| Compound | Symmetry | Case | measured | Theory | Remark | Calculated energy band gap [eV] |
|---|---|---|---|---|---|---|
| orthorhombic Hf2MgO5(010) slab | Cmcm, orthorhombic | 10.3 Å film | - | HSEsol | - | 5.05 |
| tungsten disilicide | - | (110)-oriented slab, about 11 Å thick, with Nb for the outermost W | - | PBE | - | 0.00 |
| wurtzite GeSi(10-10) slab | - | 6.8 Å film, hydrogen-capped | Si0.5Ge0.5 (alloy, amorphous): optical gap 1.43 eV (film, hydrogenated a-Si,Ge:H, about 50 at.% Ge, magnetron sputtered, Tauc plot) | PBE0@PBE | - | 2.31 |
| InGaSeTe | Cm | sheet, 1 layer | - | HSE06@PBE | - | 1.96 |
| niobium monohydride | - | (001)-oriented slab, about 8 Å thick, with Cl for the outermost H | - | PBEsol | - | 0.00 |
| monoclinic CdH2I3ORb | Cc, monoclinic | - | - | r2SCAN | - | 3.22 |
| SnSiGe2 | R3m | (11-20) surface, 8.2 Å film, hydrogen-capped | - | PBEsol | - | 1.00 |
| monoclinic SeTe5Zn6(100) slab | C2, monoclinic | 12.7 Å film | - | PBEsol | - | 1.58 |
| orthorhombic CaF4Zn | Cmmm, orthorhombic | - | - | PBE0@PBE | - | 8.38 |
| trigonal magnesium germanium nitride(11-20) slab | P3m1, trigonal | 6.4 Å film | MgGeN2 (Pna21): band gap 4.28 eV (film, optical transmittance) | PBEsol | - | 1.11 |
| Sn2SiGe5 | Ima2 | - | - | PBE | - | 0.00 |
| ilmenite sodium bismuthate(V) | - | (11-20) slab, 11.2 Å film | bulk NaBiO3 (R-3): band gap 2.6 eV | r2SCAN | - | 1.33 |
| PbCdTe2 | R3m | sheet, 3 layers | - | vdW-DF-cx | - | 0.71 |
| monoclinic Al3As2InP2 | C2, monoclinic | - | - | PBE | - | 1.65 |
| orthorhombic MgO4Zn3(010) slab | Amm2, orthorhombic | 7.8 Å film | MgO4Zn3 (alloy, P63mc): band gap 3.83 eV (film, optical absorption) | PBE+D3(BJ) | doubtful: the gap is so narrow that the bands may be crossed or inverted | 0.07 |
| trigonal BGaP2(11-20) slab | P3m1, trigonal | 3.5 Å film | - | GLLB-SC | - | 2.38 |
| trigonal zirconium oxysulfide | P3m1, trigonal | - | - | rev-vdW-DF2 | - | 1.64 |
| orthorhombic AsMoP | Cmc21, orthorhombic | - | - | LDA | - | 0.00 |
| In4TeSeS2 | Cm | sheet, 1 layer | - | LDA | - | 1.30 |
| monoclinic Ga3InSe4 | Cm, monoclinic | 2D form, 1 layer | - | rev-vdW-DF2 | - | 1.68 |
| monoclinic BiCdClO2 | P21/m, monoclinic | 2D form, 1 layer | - | PBE0@PBE | - | 5.02 |
| CaAu2Cd | Fm-3m | - | - | PBEsol | - | 0.00 |
| monoclinic MoNbS4 | Cm, monoclinic | - | - | PBEsol | - | 0.00 |
| orthorhombic NbTi(100) slab | Cmmm, orthorhombic | 4.8 Å film | - | PBEsol | - | 0.00 |
| W2SeTe3 | C2/m | - | - | HSE06@PBE | - | 1.22 |
| trigonal Ge2SeSnTe2(11-20) slab | P3m1, trigonal | 8.4 Å film | - | HSE06@PBE | - | 1.14 |
| orthorhombic BrCl4ILi6 | Cmmm, orthorhombic | - | - | PBE0 | - | 7.03 |
| rhombohedral PbSSnTe | R3m, rhombohedral | - | - | PBE | - | 0.16 |
| GeSe2 | - | (110) film, about 7 Å thick, with O for the outermost Se | - | RPBE+D3 | - | 0.00 |
| monoclinic Ge2O6Ti | C2, monoclinic | - | - | PBEsol | - | 4.14 |
| B2 RhSc(110) slab | Pm-3m, cubic | 11.3 Å film | bulk RhSc (CsCl type, Pm-3m): band gap 0 eV (a metal, no gap) | PBEsol | - | 0.00 |
| monoclinic C5GeSi4 | Cm, monoclinic | - | - | HSE06 | - | 2.29 |